Ca<sub>6</sub>As<sub>3</sub>O<sub>2</sub> [I4/mmm] by r²SCAN => bare intraband plasma frequency ħω_p 1.93 eV, smallest eigenvalue of the unscreened plasma frequency tensor 1.57 eV, energy of the lowest-lying plasmon 1.17 eV, optical transparency window width ΔE above the plasmon 1.31 eV, solar absorptance α<sub>s</sub> (opaque) 76 %, fraction of daylight transmitted by a 10-nm-thick film 91 %
NaLuP2Se6 [P-31c] by r2SCAN+rVV10 => V/N 26 Å^3/atom
CaMg<sub>6</sub>Ga<sub>6</sub> [Immm] by r²SCAN => stiffness matrix element C<sub>11</sub> 85.2 GPa, stiffness matrix element C<sub>12</sub> 29.9 GPa, stiffness matrix element C<sub>13</sub> 42.5 GPa, stiffness matrix element C<sub>22</sub> 103 GPa, stiffness matrix element C<sub>23</sub> 26.9 GPa, stiffness matrix element C<sub>33</sub> 81.1 GPa
AgScS2 [R3m] by HSE => theoretical band gap 2.4 eV
ZrF<sub>4</sub> [P2<sub>1</sub>/c] by r²SCAN => V/N 12 Å^3/atom [experimental value: ZrF4 (P42/m): volume = 12.04 Å³/atom (293 K, diffraction)]
MgNi<sub>2</sub>IrB [P4/mmm] by r²SCAN => Ni 3d projected DOS at the Fermi level (states/eV per Ni atom) 0.16, Ir 5d projected DOS at the Fermi level (states/eV per Ir atom) 0.14, B 2p projected DOS at the Fermi level (states/eV per B atom) 0.018
Y<sub>6</sub>Au<sub>5</sub> [Immm] by r²SCAN => Y 4d projected DOS at the Fermi level (states/eV per Y atom) 0.80, Au 5d projected DOS at the Fermi level (states/eV per Au atom) 0.088
LiBa<sub>3</sub>PtO<sub>6</sub> [R-3c] by r²SCAN => d<sub>NN</sub>(Pt–O) 2.01 angstrom, d<sub>NN</sub>(Li–O) 2.30 angstrom, d<sub>NN</sub>(Ba–O) 2.63 angstrom
Tl<sub>3</sub>HgCd<sub>2</sub>F<sub>9</sub> [P-3m1] by r²SCAN => thallium 6s occupation number per atom 1.9, Tl 6s-band center vs. VBM (occupied states) -2.53 eV, thallium 6p occupation number per atom 0.4, Tl 6p-band center vs. VBM (occupied states) -2.83 eV, mercury 5d occupation number per atom 9.9, Hg 5d-band center vs. VBM (occupied states) -3.98 eV
Rb<sub>4</sub>OsN<sub>3</sub> [P-1] by r2SCAN+rVV10 => d<sub>NN</sub>(Os–N) 1.78 angstrom, d<sub>NN</sub>(Rb–N) 2.85 angstrom
BaSrAuBi [F-43m] by r2SCAN+rVV10 shifted to the HSE06 gap => 589 nm absorption coefficient due to k-conserving transitions 33 per μm, ideal PCE at 0.5 μm absorber thickness (direct transitions only) 16.1 %
BiMgInBr<sub>6</sub> [P-31c] by r2SCAN+rVV10 shifted to the HSE06 gap => ordinary refractive index at 589 nm 2.29, refractive index along the c axis at 589 nm 2.26
LaRu<sub>2</sub>Sn<sub>2</sub> [I4/mmm] by r²SCAN => R at λ = 450 nm 44 %, R at λ = 550 nm 44 %, R at λ = 633 nm 45 %, R at λ = 650 nm 46 %
Ti3NbIn2 [P-3m1] by r²SCAN => density of electronic states at ε<sub>F</sub> 0.70 per eV per atom
Zr<sub>3</sub>CoIr<sub>2</sub>Ga<sub>2</sub>Al [Amm2], 193Ir Mössbauer parameters by r²SCAN => δ(Ir) relative to metallic Ir 1.55 mm/s
LaYCu<sub>3</sub> [Cmcm] by r²SCAN => bare intraband plasma frequency ħω_p 3.65 eV, smallest eigenvalue of the unscreened plasma frequency tensor 3.09 eV, energy of the lowest-lying plasmon 12.17 eV, −ε<sub>1</sub>/ε<sub>2</sub> at 633 nm 1.1, solar absorptance α<sub>s</sub> (opaque) 32 %, fraction of daylight transmitted by a 10-nm-thick film 45 %
SrNbO<sub>2</sub>N [Ima2] by r²SCAN => m*<sub>DOS</sub> (electrons) 0.81 m₀, N<sub>C</sub> (300 K) 1.8e+19 cm⁻³, spacing of the two lowest CBs 0.22 eV, effective mass (holes) 0.55 m₀, hole DOS effective mass 2.1 m₀, hole effective density of states (Nv) at 300 K 7.7e+19 cm⁻³
MnIn2Se3S [P1] by r2SCAN+rVV10 => electron band mass 0.24 m₀
FeRu<sub>2</sub>(CO)<sub>6</sub>Cl<sub>6</sub>·2H<sub>2</sub>O [P2<sub>1</sub>/c] by r2SCAN+U+rVV10 => Weiss temperature -0.54 K
SrPd<sub>3</sub>AgAu [P-6m2] by r²SCAN => real part of the dielectric function at 633 nm -3.7, imaginary permittivity ε″ at 633 nm 19
ScZnInGa [Pmmm] by r²SCAN => density of electronic states at ε<sub>F</sub> 0.29 per eV per atom
TaW7 [Im-3m] by r²SCAN => ΔE<sub>f</sub> -0.1 eV per atom
CsPbYBr<sub>6</sub> [P312] by r2SCAN + spin-orbit coupling => hole-band spin splitting 81 meV, spin splitting of the conduction band 320 meV
K<sub>3</sub>HgF<sub>6</sub> [P2<sub>1</sub>/c] by r2SCAN shifted to the HSE06 gap => refractive index n along [010] at λ = 589 nm 1.52, index of refraction for 589 nm light polarized perpendicular to the bc-plane 1.60, refractive index along the c axis at 589 nm 1.67